* YZr2Ni2 (I4/mmm): HSE06 hybrid DFT (remark: without LO-TO splitting) highest phonon wavenumber at q = 0 (without LO–TO splitting) 260 cm-1
* NbRhCo2Ni2 (Imm2): DFT-LDA electronic DOS in a window of about ±0.4 eV centered on the Fermi energy 1.462 states/eV per atom, degree of spin polarisation around E_F -20.65 %, largest local magnetic moment (spin contribution) 0.660 μ_B
* HfSi3C4 (P-4m2): GFN1-xTB (tight binding) (remark: doubtful: the cell is unstable against strain in DFT) elastic stiffness coefficient c44 27.25 GPa, Poisson's ratio (Voigt–Reuss–Hill average) 0.354, longitudinal wave velocity of the polycrystalline aggregate 6.793 km/s, polycrystalline transverse sound velocity 3.226 km/s, Debye temperature from elastic constants 465.6 K
* ICl (Cmcm): rVV10 (remark: doubtful: it relaxed to a cell whose proportions differ from the given one's by over 8%) lowest optical phonon frequency at Γ (imaginary shown as negative) 49.41 cm-1
* MgCrO4 (I41/amd): PET-MAD-S 1.6 (machine-learned potential) atomic volume 11.2 Å3/atom [observed: MgCrO4 (Cmcm): volume 11.78 Å³/atom (diffraction)]
* MgPtAl5 (P4/mmm): r²SCAN-L heat of formation -0.34 eV/atom
* Rb2AuI (R3m): HSE06 hybrid DFT calculated band gap E_g 3.32 eV
* MgTiF6 (magnesium fluorotitanate) (C2/m): r2SCAN meta-GGA atomic volume 14.2 Å3/atom